Simulation summary

1. PbSi$_2$O$_6$ [No. 162]: HSEsol net spin moment 0.0 μB/atom
2. Hf$_2$Bi$_2$S$_7$ [No. 164]: r2SCAN+rVV10 crystallographic density D$_x$ 6.24 g/cm3, formation energy ΔE$_{cp}$ relative to the most competing phases 66 meV atom⁻¹, energy of cohesion 4.76 eV/atom
3. PbSbO$_2$I [No. 12]: HSE computed direct gap E$_g$^dir 2.54 eV; vs expt.: PbSbO2I (alloy, I4/mmm): band gap = 2.48 eV (UV/Vis diffuse reflectance)
4. germanium monoxide [No. 160]: HSE computed direct gap E$_g$^dir 2.21 eV
5. MnRb$_3$F$_7$ [No. 127]: r2SCAN+U enthalpy of formation -2.9 eV/atom
6. LiKS [No. 194]: HSE computed band gap E$_g$ 3.8 eV
7. Mo$_2$W$_2$Na$_3$O$_{13}$ [No. 139]: GGA-PBEsol net spin moment 0.0 μB/atom
8. TaSrSbO$_6$ [No. 188]: r²SCAN average volume per atom 15 Å^3/atom
9. Hg$_3$Tl$_2$S$_4$ [No. 5]: r2SCAN+rVV10 computed band gap E$_g$ 1.9 eV; vs expt.: Hg3Tl2S4 (C2/c): optical gap = 2.05 eV (at an unstated temperature)
10. rubidium cadmium chloride [No. 62]: GGA-PBE average volume per atom 29 Å^3/atom; vs expt.: volume = 26.90 Å³/atom (diffraction)
11. Zn$_9$Ni$_8$Y$_2$ [No. 166]: r²SCAN net spin moment 0.0 μB/atom
12. InRhLa [No. 189]: r²SCAN shear elastic modulus 25 GPa, Young modulus 68 GPa